Simulation summary

Compound  Symmetry  experiment  Theory  Volume per atom [Å3/atom]
monoclinic K$_{4}$Zn$_{4}$BiP$_{3}$  Cm  -  r2SCAN+rVV10  26
rhombohedral BiInTe$_{2}$  R$\bar{3}$m  -  r2SCAN+rVV10  33
orthorhombic YCu$_{5}$Al$_{7}$  Imm2  -  r²SCAN  15
half-Heusler MnPtSn  F$\bar{4}$3m  volume 20.47 Å³/atom (diffraction)  r2SCAN+rVV10  20